Q: What does DFT (r2SCAN) give for AuGa(11-20) surface (space group #194) (5.8 Å film)?
A: The work function is 4.39 eV.

Task: estimate the hybrid DFT (HSE06) result for Li_{Au} in La3Au2Ag3 (space group #157) (1 in 6).
Answer: density of states within about 0.4 eV of the Fermi level 0.652 states/eV per atom

Q: What does vdW-DF3-opt1 give for Y_{Sc} (site 1 of 2) in MgSc2GeO6 (space group #146) (1 in 14) (remark: doubtful: it includes the strain energy of another functional's geometry)?
A: The substitution energy is 0.26 eV.

Task: estimate the DFT (r2SCAN) result for Pb_{Au} in RbKAuSb (space group #38) (1 in 8).
Answer: lattice constant a 7.053 Å, lattice constant b 10.78 Å, lattice constant c 7.795 Å, mean distance from the doped site to its 2 nearest neighbours 3.013 Å and change in volume per atom 2.586 %

Q: What does OFR2 give for Ti5In6(001) surface (space group #71) (19.8 Å film)?
A: The density of states within about 0.2 eV of the Fermi level is 0.958 states/eV per atom.

Q: What does DFT (r2SCAN) give for BiAsSe(110) surface (space group #62) (5.2 Å film)?
A: The mean distance to the nearest neighbour is 2.548 Å, the distance between the film's outermost nuclei is 3.629 Å and the shortest distance between two atoms is 2.370 Å.

Q: What does DFT-LDA give for neutral V_{C} (next to 2 C) in GeSi8C3 (space group #25) (48-atom cell)?
A: The density of states within about 0.4 eV of the Fermi level is 0.257 states/eV per atom.

Task: estimate the DFT (r2SCAN) result for Ga_{Si} in SiO2 (space group #148) (1 in 12).
Answer: calculated widest gap near the Fermi level 5.933 eV and calculated gap between filled and empty levels 0.154 eV
As measured, undoped SiO2 (phase not stated) has a band gap of 8.8 eV (approximate value).

Task: estimate the DFT (r2SCAN) result for the (100) surface of CrPd8 (space group I4/mmm) (16.4 Å film) (remark: not the ground state).
Answer: density of states within about 0.2 eV of the Fermi level 1.508 states/eV per atom, spin polarisation near the Fermi level 45.18 % and largest spin moment on one atom 3.380 μB

Q: What does DFT (PBEsol) give for Ge_{Ga} in Cu2InGaSe4 (space group #121) (1 in 4)?
A: The calculated gap between filled and empty levels is 0.000 eV.

Q: What does DFT (r2SCAN) give for Mg_{Ge} in orthorhombic CuGeO3 (1 in 6) (remark: not the ground state)?
A: The calculated widest gap near the Fermi level is 0.478 eV and the calculated gap between filled and empty levels is 0.120 eV.
In the lab, undoped CuGeO3 (orthorhombic chain germanate, Pmma) shows a band gap of 3.5 eV (optical absorption).

Q: What does hybrid DFT (HSE06) give for Bi substituting for Te (site 5 of 5) in Zn8Se3Te5 (space group Cm) (5% Bi)?
A: The calculated widest gap near the Fermi level is 1.223 eV and the calculated gap between filled and empty levels is 0.000 eV.

Task: estimate the hybrid DFT (HSE06) result for Pb_{Al} in Ca3Al2P4 (space group #15) (1 in 8).
Answer: substitution energy 3.19 eV

Task: estimate the RS-DDH result for As_{Sb} (site 2 of 2) in GeSbF5 (space group #1) (1 in 4).
Answer: calculated widest gap near the Fermi level 6.933 eV and calculated gap between filled and empty levels 6.933 eV

Q: What does BEEF-vdW give for the (11-20) surface of ScZnIn (space group P63mc) (6.7 Å film)?
A: The work function is 4.40 eV.

Q: What does DFT (r2SCAN) give for Ti3NiGe2Si2 (space group #6)?
A: The lattice constant a is 4.921 Å, the lattice constant b is 3.623 Å and the lattice constant c is 6.830 Å.